DFT results

When MoReS4 (space group P-6m2) (at 1 GPa) is calculated with r²SCAN+rVV10, the change in cell volume is -2.073 %.

When a 2D sheet of TiSe2 (titanium(IV) selenide) is calculated with r²SCAN, the near-Fermi-level density of states (DOS, window half-width ≈ 0.2 eV) is 0.263 states/eV per atom.

We ran rVV10 on O1-nickel(IV) oxide (space group #164) (+3% uniaxial deformation along [0001], cell otherwise fixed) (remark: doubtful: it relaxed to a cell whose proportions differ from the given one's by over 8%) and found that its CBM effective mass is 0.80 m0.

We ran DD-r²SCANH on HfGeO4 (hafnium germanate) (space group #8) and found that its theoretical minimum vertical band gap is 6.090 eV.

When 2H-tantalum disulphide is calculated with rev-vdW-DF2, the cell volume per atom is 19 Å³/atom. Measurements on it find a volume of 19.18 Å³/atom (diffraction).

When ScGe2SbTe5 (space group #156) (biaxially strained by +2% in the (0001) plane, cell otherwise fixed) is calculated with GLLB-SC, the theoretical band gap is 0.8 eV.

We ran HSE on SrNb2O6 (strontium metaniobate) (space group #51) and found that its theoretical minimum vertical band gap is 3.961 eV and its median optical transition energy is 7.891 eV. Measurements on SrNb2O6 (P21/c) find a band gap of 4.18 eV (powder, UV-vis diffuse reflectance absorption edge).

We ran GGA-PBEsol on ramsdellite-type titanium(IV) oxide (+1.2% uniaxial strain parallel to [001]) and found that its theoretical band gap is 2.6 eV. As measured, unstrained TiO2 (phase not stated) has a band gap of 3.2 eV.

We ran DFT-LDA on NiCO5 (space group #1) (FM configuration) and found that its cell volume per atom is 10 Å³/atom.

When CaTiSiGeO7 (space group #1) is calculated with HSE06+BSE, the exciton binding energy (lowest direct state) is 1.251 eV, the lowest bright exciton energy is 3.824 eV and the 589 nm refractive index with excitonic contributions included is 2.026.

We ran r²SCAN on Ag2InSbSe4 (space group #39) and found that its ΔE_f is -0.3 eV atom⁻¹.

When RhPdAs (space group P4/nmm) (+1.6% uniaxial strain along [100]) is calculated with GGA-PBEsol, the near-Fermi-level density of states (DOS, window half-width ≈ 0.2 eV) is 0.149 states/eV per atom, the strain energy per atom is 1.658 meV atom⁻¹ and the σ_uniaxial (tensile > 0) is 2.226 GPa.

We ran GGA-PBEsol on langasite-type Sr3Fe3Si2NbO14 (FM configuration) and found that its lattice parameter a is 8.288 Å, its lattice constant c is 5.116 Å, its theoretical density is 4.384 g/cm3 and its mean NN distance is 1.847 Å. As measured, Sr3Fe3Si2NbO14 (P321) has a = 8.256, c = 5.131 Å (295 K, X-ray powder diffraction).

When LaIrZn (space group #189) is calculated with r²SCAN, the theoretical band gap is 0.0 eV.

We ran r²SCAN on RbCrSe2 (space group #15) and found that its cell volume per atom is 31 Å³/atom.

We ran AM05 on CoNi4Ru2Al4 (space group #156) and found that its near-Fermi-level density of states (DOS, window half-width ≈ 0.4 eV) is 0.968 states/eV per atom, its spin polarization P close to the Fermi level is -5.69 % and its largest atomic spin magnetic moment is 0.190 μB.

We ran HSE on TiTaNbCo (space group #216) (remark: doubtful: a missing or small moment may come from starting with too little spin, or none) and found that its near-Fermi-level density of states (DOS, window half-width ≈ 0.2 eV) is 0.808 states/eV per atom, its mean Fermi velocity ⟨v_F⟩ is 3.643 10⁵ m/s, its Hill shear modulus is 67.89 GPa, its VRH-averaged elastic modulus E is 181.2 GPa, its elastic stiffness c11 is 331.2 GPa and its elastic stiffness c12 is 108.7 GPa.

When ordered Sn0.1Ge0.1Si0.8 (space group #44) is calculated with SCAN+rVV10, the cell volume per atom is 21 Å³/atom.

When Hg2SnSiAs4 (space group #121) is calculated with GGA-PBEsol, the ΔE_f is 0.0 eV atom⁻¹.

When Fe10Ga5Si (space group #71) is calculated with DFT-LDA, the near-Fermi-level density of states (DOS, window half-width ≈ 0.4 eV) is 1.066 states/eV per atom, the spin polarization P close to the Fermi level is -39.69 % and the largest atomic spin magnetic moment is 2.427 μB.

When NaBa2O6At (space group #225) is calculated with GGA-PBEsol, the CBM effective mass is 0.43 m0.

We ran M08-SO on In5GaAs3Sb3 (space group #25) (-0.75% equibiaxial strain in (100)) and found that its theoretical minimum vertical band gap is 0.818 eV.

When SrBi2SnO6 (space group #146) (-2.4% equibiaxial strain in (10-10)) is calculated with r²SCAN, the cell volume per atom is 16 Å³/atom.

We ran r²SCAN on Ca3Al3Ge2NbO14 (space group #150) (fixed Ca3Al3Si2NbO14 cell) and found that its mean NN distance is 1.840 Å and its average distance from the Ge site to its 4 nearest neighbors is 1.750 Å.